Calculated properties

compound & space group & case & observed & functional & volume per atom [Å3/atom] \\
\hline
antifluorite rubidium(I) oxide & - & - & volume 25.52 Å³/atom (diffraction) & DFT-r2SCAN & 25.6 \\
monoclinic NbZrN₂ & C2/m & - & - & DFT-PBEsol & 11.1 \\
hexagonal Nb₄SiC₂P & P6̄m2 & - & - & PET-OMat-S (machine-learned potential) & 14.0 \\
tetradymite-type Bi₂Se₂Te & - & (112̄0) biaxial strain, ε = +3% & unstrained Bi2Se2Te (R-3m): volume 29.43 Å³/atom (diffraction) & GFN1-xTB (tight binding) & 28.4 \\
cubic Mo₃Au & Pm3̄n & - & - & MACE-MPA-0 (machine-learned potential) & 16.0 \\
hexagonal ZrAuSn & P6̄m2 & - & - & DFT-PBEsol & 20.1 \\
L12 CrPt3 & Pm-3m & - & volume 14.52 Å³/atom (diffraction) & HSE12s & 14.8 \\
tetragonal Sr₅Cd & P4/mmm & - & - & DFT-r2SCAN & 48.4 \\
chalcopyrite CdGeP2 & I-42d & - & volume 22.15 Å³/atom (diffraction) & SCAN0 & 22.1 \\
Cd4OS3 & Pmn21 & - & - & SevenNet-l3i5 (machine-learned potential) & 23.5 \\
hexagonal GaB₂As₃ & P6₃mc & - & - & DFT-r2SCAN & 16.5 \\
hanawaltite (Hg₇O₃Cl₂) & - & (001) biaxial strain, ε = -1% & unstrained Hg7O3Cl2 (Pbcm): volume 22.02 Å³/atom (diffraction) & CHGNet 0.3.0 (machine-learned potential) & 25.3 \\
rhombohedral elemental tin & R3̄m & - & Sn (I41/amd): volume 27.06 Å³/atom (298 K, diffraction) & rev-vdW-DF2 & 29.4 \\
cubic ZrNbMnFe & F4̄3m & - & - & DFT-PBEsol & 14.5 \\
monoclinic ordered Cd₀.₇₅Hg₀.₂₅S₀.₅Te₀.₅ & Pm & - & - & DFT-r2SCAN & 30.2 \\
CoNi7 & Fm-3m & - & - & DFT (LDA) & 10.0 \\
trigonal ordered Hf₀.₂₅Zr₀.₇₅Sb₀.₅As₀.₅ & P3m1 & - & - & r2SCAN+SOC & 22.2 \\
Cr3Si-type V₃Ge & - & -1.5% axial strain in the [110] direction & unstrained V3Ge (Pm-3n): volume 13.61 Å³/atom (diffraction) & DFT-PBEsol & 13.0 \\
orthorhombic ordered Sn₀.₄Ge₀.₆Se₀.₄Te₀.₆ & Imm2 & -1.5% axial strain in the [001] direction & - & DFT-HSE06 & 27.7 \\
monoclinic Ta₄Mo₃ & C2/m & - & - & SOGGA11 & 17.1 \\
monoclinic Pb₆S₂SeTe₃ & C2/m & (001) biaxial strain, ε = +1.5% & - & DFT-PBEsol & 30.2 \\
tetragonal Pt₄Cu₃Al & I4/mmm & (001) biaxial strain, ε = +2% & - & DFT-PBEsol & 13.5 \\
rhombohedral In₆GaSb₇ & R3 & - & - & SevenNet-0+D3(BJ) (machine-learned potential) & 34.1 \\
LiVO3 & R-3 & - & - & DFT-r2SCAN & 9.6 \\